Calculated properties

Measurements on undoped AgGaTe2 (I-42d) find a band gap of 1.32 eV.
Q: What does r2SCANh give for a Li atom occupying an Ag lattice site in chalcopyrite AgGaTe2 (1-in-8 replacement)?
A: The computed largest spacing between adjacent energy levels near the Fermi level is 1.412 eV and the computed gap between the highest occupied and lowest unoccupied levels is 1.412 eV.

When undoped FeVO4 (phase I, P-1) is measured, the band gap is 2.1 eV.
Q: What does DFT-HSE06 give for a neutral vacant vanadium site in orthorhombic FeVO4 (Imma) (24-atom supercell) (remark: doubtful: the run may have ended in a false, metastable or unconverged electronic or spin state)?
A: The computed largest spacing between adjacent energy levels near the Fermi level is 0.867 eV, the computed gap between the highest occupied and lowest unoccupied levels is 0.000 eV, the cell spin magnetic moment is 0.000 Bohr magnetons and the maximum local spin moment is 3.550 Bohr magnetons.